Simulation summary

δ-yttrium(III) sulfide (No. 11) was studied in BLYP, where its mean atomic volume equals 25.2 Å3/atom. Experiment gives it a volume of 23.57 Å³/atom (293 K, diffraction). Within SCAN, trigonal Cs2HfF6 (cesium hexafluorohafnate) (No. 164) is found to have a mean atomic volume of 19.2 Å3/atom. Measurements on it find a volume of 19.65 Å³/atom (diffraction).